Simulation summary

lanthanum arsenide (space group No. 225), at the lattice parameters of LaSb
functional: DFT (LDA)
remark: doubtful: the gap is so narrow that the bands may be crossed or inverted
computed smallest valence-to-conduction band gap at the same k-point: 0.439 eV

As<sub>2</sub>In<sub>7</sub>P<sub>5</sub> (space group No. 5), C2 ordered phase, 48% dissimilar pairs
functional: HSEsol
computed smallest valence-to-conduction band gap at the same k-point: 0.965 eV

Cd<sub>4</sub>S<sub>3</sub>Se (space group No. 156), (0001) plane strained biaxially by -0.5%
functional: GLLB-SC
computed smallest valence-to-conduction band gap at the same k-point: 1.712 eV

α-boron, [1-100] axis strained by +1.5%, remaining dimensions unchanged
functional: DFT-PBEsol
computed smallest valence-to-conduction band gap at the same k-point: 1.804 eV
lab value: B (amorphous): smallest direct gap = 2.08 eV (298 K, onset of direct absorption, tentative assignment, 0.37 um film, optical absorption)

Zn2HfSnO6 (space group R3)
functional: HSE06+D3(BJ)
computed smallest valence-to-conduction band gap at the same k-point: 4.261 eV

CoSiV (space group No. 216), (001) plane strained biaxially by -1%
functional: DFT (r2SCAN)
computed smallest valence-to-conduction band gap at the same k-point: 1.267 eV

Al<sub>2</sub>BaO<sub>6</sub>Zr (space group No. 44)
functional: DFT-PBEsol
computed smallest valence-to-conduction band gap at the same k-point: 3.259 eV

Pb<sub>5</sub>S<sub>4</sub>Te (space group No. 119)
functional: mBJ
computed smallest valence-to-conduction band gap at the same k-point: 1.229 eV

K2PdCl4 (space group P4/mmm), +0.75% biaxial strain in the (001) plane
functional: DFT-PBEsol
computed smallest valence-to-conduction band gap at the same k-point: 1.540 eV
lab value: unstrained K2PdCl4 (P4/mmm): optical gap = 1.83 eV (single crystal, 8 K, optical absorption)

AlAs<sub>3</sub>Ga<sub>2</sub> (space group No. 156)
functional: hybrid DFT (HSE06)
computed smallest valence-to-conduction band gap at the same k-point: 1.497 eV

GeSb2S4, sheet, +1% biaxial strain in its plane
functional: RPBE
remark: doubtful: the gap is so narrow that the bands may be crossed or inverted
computed smallest valence-to-conduction band gap at the same k-point: 0.377 eV

cesium magnesium tribromide (space group No. 194)
functional: HSE06@PBE
computed smallest valence-to-conduction band gap at the same k-point: 5.412 eV

Hf<sub>3</sub>O<sub>8</sub>Zr (space group No. 65), under 2.5 GPa
functional: PBE0@PBE
computed smallest valence-to-conduction band gap at the same k-point: 6.139 eV

3R-MoSe2 (space group R3m)
functional: HSE06@PBE
computed smallest valence-to-conduction band gap at the same k-point: 2.025 eV
lab value: MoSe2 (P63/mmc): smallest direct gap = 1.55 eV (single crystal, 300 K, A exciton transition energy, exciton binding not added, piezoreflectance)

CaO<sub>6</sub>Pb<sub>2</sub>Sr (space group No. 121), at the lattice parameters of SrCaSn<sub>2</sub>O<sub>6</sub>
functional: optB88-vdW
computed smallest valence-to-conduction band gap at the same k-point: 0.672 eV

LiO<sub>6</sub>RbTa<sub>2</sub> (space group No. 155), at the lattice parameters of KLiTa<sub>2</sub>O<sub>6</sub>
functional: DFT-PBE
computed smallest valence-to-conduction band gap at the same k-point: 2.505 eV

zirconium(IV) sulfide, 2D slab, uniaxial ε = -0.75% along the shortest lattice translation
functional: hybrid DFT (HSE06)
computed smallest valence-to-conduction band gap at the same k-point: 2.462 eV

CaCl2 (space group Fm-3m), +2.25% shear strain between [110] and [001]
functional: GW (G0W0 from PBE)
computed smallest valence-to-conduction band gap at the same k-point: 7.744 eV
lab value: unstrained CaCl2 (Pnnm): band gap = 10.5 eV (single crystal, XPS and quantum yield)

GeHfN<sub>4</sub>Si (space group No. 24)
functional: HSE06@PBE
computed smallest valence-to-conduction band gap at the same k-point: 4.346 eV

Al<sub>6</sub>N<sub>8</sub>SnZn (space group No. 6), -4.5% strain applied along the [010] axis
functional: HSE06@PBE
computed smallest valence-to-conduction band gap at the same k-point: 3.363 eV

O<sub>6</sub>STe (space group No. 148), under 3 GPa
functional: HSE06@PBE
computed smallest valence-to-conduction band gap at the same k-point: 3.076 eV

INaSiSr<sub>2</sub> (space group No. 99), sheared by +4.5% between the [100] and [001] axes
functional: hybrid DFT (HSE06)
computed smallest valence-to-conduction band gap at the same k-point: 0.302 eV

ZrRuN2 (space group R-3m), +3.6% shear strain between [0001] and [1-100]
functional: DFT (r2SCAN)
computed smallest valence-to-conduction band gap at the same k-point: 0.877 eV

ScBi₂AlO₆ (space group R3)
functional: DFT-PBEsol
computed smallest valence-to-conduction band gap at the same k-point: 2.957 eV